First-principles data

crystal & symmetry & case & theory & result & experimental value \\
\hline
Ca2OsBiO6 & R-3, no. 148 & -3% biaxial strain in the (0001) plane, other dimensions held & LDA & net magnetic moment μ 0.2 μ_B/atom & - \\
CoPd4Al5 & P4/mmm, no. 123 & - & r2SCAN & N(E) within ~0.2 eV of EF 0.294 states/eV per atom; spin polarization near the Fermi level 1.86 %; maximum spin magnetic moment on a single atom 0.977 μ_B & - \\
HfIrNiSi2 & Cccm, no. 66 & - & r2SCAN & formation energy per atom -0.8 eV/atom & - \\
CF-type calcium monoaluminate & - & at 4 GPa & r2SCAN & atomic volume 9 Å³/atom & CaAl2O4 (P21/c) at ambient pressure: volume 12.73 Å³/atom (diffraction) \\
Ta4N5 & I4/m, no. 87 & -3% uniaxial strain along [100] & r2SCAN & atomic volume 11 Å³/atom & - \\
magnesium gallium oxide (MgGa2O4) & Cmce, no. 64 & - & PBEsol & Hill-averaged shear modulus GH 66.39 GPa; VRH-averaged elastic modulus E 169.5 GPa; Poisson's ratio (Hill) 0.277; polycrystalline P-wave velocity 6.582 km s⁻¹; transverse elastic wave velocity in the polycrystal 3.658 km s⁻¹ & - \\
CaPb2O5 & C2/c & - & SevenNet-l3i5 (machine-learned potential) & formation energy per atom -1.3 eV/atom & - \\
indium(II) sulfide (InS) & Pnnm, no. 58 & +3% uniaxial strain along [100] & GLLB-SC & theoretical minimum vertical band gap 3.085 eV & unstrained InS (orthorhombic, Pnnm): smallest direct gap 2.58 eV (single crystal, 10 K, optical absorption) \\